Simulation summary

Ba2In2Se5 (Pbca, orthorhombic) / B3LYP / cell volume per atom: 33.8 A^3/atom [measured: volume = 30.57 Å³/atom (diffraction)]
Tl3PS4 (Pnma) / r2SCAN, corrected for spin-orbit coupling / E_form: -0.47 eV/atom
Li2Mo2O5(SeO3)2 (Pmn21) / PBE / E_form: -1.62 eV/atom
LaB6 (Pm-3m) / vdW-DF2 / bulk modulus K: 165 GPa [measured: bulk modulus = 170 GPa (200 K, from elastic constants)]